B2 ScMg (space group Pm-3m) by DFT-r2SCAN => volume 23.3 Å³/atom
NaGe3P3 (space group Pmc21) by DFT-r2SCAN => volume 22.8 Å³/atom; vs experiment: volume 22.51 Å³/atom (93 K, diffraction)
La2Ni2As (space group Cmcm) by r2SCAN+rVV10 => volume 21.7 Å³/atom
ZnO, doped with 10^15.5 cm⁻³ Li, grown at 1050 °C with anion share 1 by HSE (33% exact exchange) with charged-cell correction => acceptor transition level relative to the VBM 0.499 eV
threefold F in HfO2, 4 nm on 1.205 nm of SiO2 with a dipole of +0.4 V by DFT-HSE06 => E_bind 0.000 eV
Na5(N3)Cl4 (space group C2/m) by DD-RSH-CAM => calculated DD-RSH-CAM minimum direct gap minus fundamental gap 0.00 eV
LaPdP (space group P63/mmc) by DFT-r2SCAN => density 7.24 g/cc, decomposition energy ΔEd (compound minus competing phases) -82 meV per atom, cohesive energy 5.25 eV atom⁻¹, density of states at the Fermi energy 0.16 per eV per atom
Ti3Ru4PtGe2 (space group R-3m) by DFT-r2SCAN => volume 14.2 Å³/atom